Simulation summary

CoCu (R-3m) by DFT-r2SCAN => theoretical energy band gap 0.0 eV
anti-Ruddlesden-Popper Sr4P2O (I4/mmm) by DFT-HSE06 => theoretical energy band gap 1.9 eV
TiSn4O10 (P-1) by DD-r2SCANH with spin-orbit coupling => theoretical energy band gap 4.6 eV
magnesium orthotellurate (P2_1/c) by DFT-r2SCAN => theoretical energy band gap 4.0 eV
Nb4InC2 (Cmcm) by DFT-r2SCAN => theoretical energy band gap 0.0 eV
Magnéli phase tungsten violet oxide by r2SCAN+U+rVV10 => theoretical energy band gap 0.0 eV
ordered MgTe0.25S0.75 (Pm-3m) by DFT-HSE06 => theoretical energy band gap 2.7 eV
Bi3O2S3 (I4/mmm) by DFT-HSE06 => theoretical energy band gap 0.8 eV
BN4S4F3 (P2_1/c) by DFT-HSE06 => theoretical energy band gap 2.5 eV
Al16Ti7TaO40 (Fmm2) by DFT-HSE06 => theoretical energy band gap 0.0 eV
Hg8Zn3FeTe12 (P1) by DFT-HSE06 => theoretical energy band gap 0.8 eV
SmInS3 (Pmc21) by DFT-HSE06 (remark: 4f levels left out) => theoretical energy band gap 2.2 eV
stibioclaudetite (SbAsO3) by r2SCAN+D4 => theoretical energy band gap 3.9 eV
TiTe7S8O32 (P1) by DFT-HSE06 => theoretical energy band gap 4.0 eV
Co12Al36Br (Cm), nonmagnetic calculation by DFT-r2SCAN => theoretical energy band gap 0.0 eV
tetragonal potassium azide by DFT-HSE06 => theoretical energy band gap 5.6 eV
silicon oxide phosphate (R-3) by DFT-HSE06 => theoretical energy band gap 7.8 eV
Cu2ZnSiTe2S2 (C2) by DFT-HSE06 => theoretical energy band gap 1.8 eV
Pt9Ag17Sb (R3m) by DFT-r2SCAN => theoretical energy band gap 0.0 eV
Pb2Bi2Po2S3 (P-3m1) by optB86b-vdW => theoretical energy band gap 0.3 eV
Ruddlesden–Popper Sr3Ti2O7 by DFT-HSE06 => theoretical energy band gap 3.5 eV [measured: band gap 3.44 eV (powder, 295 K, diffuse reflectance)]
La17CrSn6O36 (P1) by DFT-HSE06 => theoretical energy band gap 3.0 eV
La7Cu16InO32 (C2) by DFT-HSE06 => theoretical energy band gap 2.1 eV
La6BO6N3 (Cmcm) by DFT-HSE06 => theoretical energy band gap 2.0 eV
CuAu-ordered Ga2SbAs (P-4m2) by DFT-HSE06 => theoretical energy band gap 0.6 eV [measured: GaAs0.5Sb0.5 (alloy, F-43m): band gap 0.81 eV]
NaBeAs (P63/mmc) by DFT-HSE06 => theoretical energy band gap 2.0 eV
NiAs-type magnesium telluride by DFT-HSE06 => theoretical energy band gap 1.5 eV [measured: MgTe (phase not stated): band gap 3.49 eV]
lithium metahafnate (Cmmm) by DFT-HSE06 => theoretical energy band gap 5.7 eV
WBe12 (I4/mmm) by DFT-r2SCAN => theoretical energy band gap 0.0 eV
CaAg8Zn15Ga8S32 (I-4) by r2SCANh => theoretical energy band gap 2.7 eV
CsGdMo2O8 (Pccm) by DFT-r2SCAN => theoretical energy band gap 4.0 eV
SrSn2O3 (Pcca) by optB86b-vdW => theoretical energy band gap 2.2 eV